CdCu₂Sr₂Ge₃ [Amm2, no. 38]
functional: DFT-r2SCAN
ρ: 6.035 g/cm3
average nearest-neighbour interatomic distance: 2.698 angstrom
cell parameter a: 4.448 angstrom
cell parameter along the b axis: 4.328 angstrom
lattice parameter c: 18.08 angstrom
average Cd-site bond length (3 nearest neighbors): 2.660 angstrom

NiPd [Cmcm, no. 63], antiferromagnetic order between adjacent (100) planes
functional: DFT-r2SCAN
ρ: 10.53 g/cm3
average nearest-neighbour interatomic distance: 2.476 angstrom

PuCl3 [P63/mmc]
functional: DFT-PBEsol
ρ: 6.625 g/cm3
average nearest-neighbour interatomic distance: 2.798 angstrom
cell parameter a: 4.876 angstrom
lattice parameter c: 8.530 angstrom
mean first-shell distance ⟨R⟩ for the Cl site: 3.089 angstrom
experiment: PuCl3 (P63/m): density = 5.7 g/cm³ (298 K, X-ray)

Zr₂GeAs₃ [P4̄m2, no. 115]
functional: DFT-r2SCAN
ρ: 6.970 g/cm3
average nearest-neighbour interatomic distance: 2.738 angstrom
cell parameter a: 3.716 angstrom
lattice parameter c: 8.277 angstrom
average Zr-site bond length (9 nearest neighbors): 2.849 angstrom

BiSc₅Te₄ [Immm, no. 71]
functional: DFT-r2SCAN
ρ: 6.073 g/cm3
average nearest-neighbour interatomic distance: 2.949 angstrom
cell parameter a: 4.178 angstrom
cell parameter along the b axis: 5.916 angstrom
lattice parameter c: 20.89 angstrom
average Bi-site bond length (6 nearest neighbors): 2.963 angstrom

Pb₄SeSTe₂ [I4̄, no. 82]
functional: DFT-r2SCAN
ρ: 5.810 g/cm3
average nearest-neighbour interatomic distance: 2.944 angstrom
cell parameter a: 6.981 angstrom
lattice parameter c: 14.01 angstrom
average Pb-site bond length (4 nearest neighbors): 3.032 angstrom

CdTl₅Fe [Ama2, no. 40]
functional: DFT-PBEsol
ρ: 11.52 g/cm3
average nearest-neighbour interatomic distance: 2.882 angstrom
cell parameter a: 9.637 angstrom
cell parameter along the b axis: 7.779 angstrom
lattice parameter c: 9.154 angstrom
mean first-shell distance ⟨R⟩ for the Tl site: 3.201 angstrom

Cd₂SiGeO₆ [R3̄, no. 148], R3̄-type order, 0% pairs of dissimilar atoms
functional: DFT-HSE06
ρ: 6.437 g/cm3
average nearest-neighbour interatomic distance: 1.908 angstrom
cell parameter a: 4.992 angstrom
lattice parameter c: 30.23 angstrom

TcPdO4 [P21/c]
functional: DFT-r2SCAN
ρ: 6.811 g/cm3
average nearest-neighbour interatomic distance: 1.919 angstrom
cell parameter a: 5.565 angstrom
cell parameter along the b axis: 4.545 angstrom
lattice parameter c: 5.605 angstrom
β (conventional cell): 112.6 °

Cu₄AuGd [F4̄3m, no. 216]
functional: DFT-PBEsol
ρ: 11.58 g/cm3
average nearest-neighbour interatomic distance: 2.619 angstrom
cell parameter a: 7.040 angstrom
average Gd-site bond length (16 nearest neighbors): 2.953 angstrom
experiment: a = 7.143 Å (polycrystal, 295 K, powder X-ray diffraction)

Nb3Mo2WC2N4 [Cm]
functional: DFT-r2SCAN
ρ: 9.594 g/cm3
average nearest-neighbour interatomic distance: 2.187 angstrom
cell parameter a: 12.60 angstrom
cell parameter along the b axis: 2.909 angstrom
lattice parameter c: 7.662 angstrom
β (conventional cell): 115.2 °

Mn₂Mg₂S₃Se [R3̄m, no. 166]
functional: DFT-r2SCAN
remark: not the ground state
ρ: 3.791 g/cm3
average nearest-neighbour interatomic distance: 2.623 angstrom
cell parameter a: 3.722 angstrom
lattice parameter c: 36.55 angstrom
average Mn-site bond length (6 nearest neighbors): 2.653 angstrom

SiTe2 [I4/mcm]
functional: HSE06+D3
ρ: 4.006 g/cm3
average nearest-neighbour interatomic distance: 2.510 angstrom
cell parameter a: 8.509 angstrom
lattice parameter c: 6.488 angstrom
average Te-site bond length (2 nearest neighbors): 2.510 angstrom
experiment: SiTe2 (CdI2 type, P-3m1): density = 4.39 g/cm³ (pycnometry)

YScGe [I4/mmm]
functional: DFT-r2SCAN
ρ: 4.915 g/cm3
average nearest-neighbour interatomic distance: 2.945 angstrom
cell parameter a: 4.245 angstrom
lattice parameter c: 15.48 angstrom
average Sc-site bond length (8 nearest neighbors): 2.958 angstrom

PbNa₂Ge₂Te₄ [C2/m, no. 12]
functional: DFT-r2SCAN
ρ: 5.573 g/cm3
average nearest-neighbour interatomic distance: 2.922 angstrom
cell parameter a: 17.23 angstrom
cell parameter along the b axis: 4.182 angstrom
lattice parameter c: 8.566 angstrom
β (conventional cell): 118.6 °

AgCuN₂C₂O₂ [P1̄, no. 2], P1̄-type order, 100% pairs of dissimilar atoms
functional: r2SCAN+D3(BJ)
ρ: 3.899 g/cm3
average nearest-neighbour interatomic distance: 1.411 angstrom
cell parameter a: 5.571 angstrom
cell parameter along the b axis: 6.128 angstrom
lattice parameter c: 6.503 angstrom

Bi₂Sr₃O₈ [R3̄m, no. 166]
functional: DFT-HSE06
ρ: 6.072 g/cm3
average nearest-neighbour interatomic distance: 2.077 angstrom
cell parameter a: 6.147 angstrom
lattice parameter c: 20.28 angstrom
average Bi-site bond length (4 nearest neighbors): 1.974 angstrom

SnCdPb₆Te₈ [P2/m, no. 10]
functional: DFT-r2SCAN
ρ: 7.688 g/cm3
average nearest-neighbour interatomic distance: 3.183 angstrom
cell parameter a: 7.919 angstrom
cell parameter along the b axis: 4.566 angstrom
lattice parameter c: 15.14 angstrom
β (conventional cell): 100.0 °

Hf₂Si₆C₇Ge [R3m, no. 160]
functional: DFT-r2SCAN
ρ: 5.567 g/cm3
average nearest-neighbour interatomic distance: 1.958 angstrom
cell parameter a: 3.249 angstrom
lattice parameter c: 66.79 angstrom
average Hf-site bond length (4 nearest neighbors): 2.120 angstrom

BiScTe₃ [P1̄, no. 2]
functional: DFT-r2SCAN
ρ: 6.154 g/cm3
average nearest-neighbour interatomic distance: 2.938 angstrom
cell parameter a: 8.607 angstrom
cell parameter along the b axis: 8.662 angstrom
lattice parameter c: 11.54 angstrom
mean first-shell distance ⟨R⟩ for the Te site: 3.066 angstrom

Ag2In2GaSn3 [C222], -1% biaxial strain in the (100) plane
functional: DFT-r2SCAN
ρ: 7.801 g/cm3

As2S2Se [R-3m]
functional: r2SCAN+D3(BJ)
ρ: 4.605 g/cm3
average nearest-neighbour interatomic distance: 2.550 angstrom
cell parameter a: 3.657 angstrom
lattice parameter c: 27.36 angstrom
average As-site bond length (3 nearest neighbors): 2.495 angstrom

SbGa3P2As2 [R3m]
functional: DFT-r2SCAN
ρ: 4.731 g/cm3
average nearest-neighbour interatomic distance: 2.442 angstrom
cell parameter a: 3.916 angstrom
lattice parameter c: 43.02 angstrom
average Sb-site bond length (4 nearest neighbors): 2.825 angstrom

RhMnZr₂ [Immm, no. 71]
functional: DFT-r2SCAN
ρ: 8.385 g/cm3
average nearest-neighbour interatomic distance: 2.776 angstrom
cell parameter a: 6.448 angstrom
cell parameter along the b axis: 6.482 angstrom
lattice parameter c: 12.90 angstrom